Simulation summary

According to r2SCAN+rVV10, LuTlS2 in R3m, #160 has an atomic volume of 24.7 Å³ per atom.

At the r2SCAN+U level, Cs2V4O9 in I-42d shows a computed minimum direct band gap of 2.21 eV.

According to r2SCAN+rVV10, C3Cl6 in Cm, #8 has a mass density of 2.19 g/cc, a signed distance to the hull of all other phases (positive above) of 158 meV per atom and a cohesive energy per atom of 3.55 eV/atom.

At the r2SCAN meta-GGA level, AlLi5O4 in P222_1, #17 shows a formation enthalpy of -2.33 eV/atom.

At the r2SCAN+U level, Ni4Zn3O8 in R-3m, #166 shows a mass density of 6.31 g/cc.

According to r2SCAN+rVV10, PdLa2Se4 in Pna2_1, #33 has a mass density of 6.61 g/cc, a signed distance to the hull of all other phases (positive above) of 14 meV per atom and a cohesive energy per atom of 5.16 eV/atom.

At the r2SCAN+U+rVV10 level, CdI2-type TiCl2 shows an energy of exfoliation of 12.5 meV/Å^2.

At the DFT (PBE) level, NbKSe2 in P6_3/mmc, #194 shows an atomic volume of 23.2 Å³ per atom. Measurements on NbKSe2 (P63/mmc) find a volume of 22.34 Å³/atom (diffraction).

At the r2SCAN meta-GGA level, Cr2Be3Si in Cmcm (no spin) shows a mass density of 4.69 g/cc, a cohesive energy per atom of 4.01 eV/atom and a density of states at the Fermi level of 0.564 per eV per atom.

At the r2SCAN+D4 level, NbTeSe in P3m1, #156 shows a net magnetization of 0.00 Bohr magnetons per atom.

According to HSE06 hybrid DFT, Tl3OI in Pnma, #62 has a computed minimum direct band gap of 1.76 eV.

At the r2SCAN with independent particles and G0W0's gap, at 589 nm level, RbNa2BO3 in Pmmn (gap: G0W0, wavelength: 589, thickness: 500) shows an index of refraction at λ = 589 nm (if hν is below the direct bandgap) of 1.53 and a birefringence Δn at 589 nm for a photon energy below the direct gap of 0.034.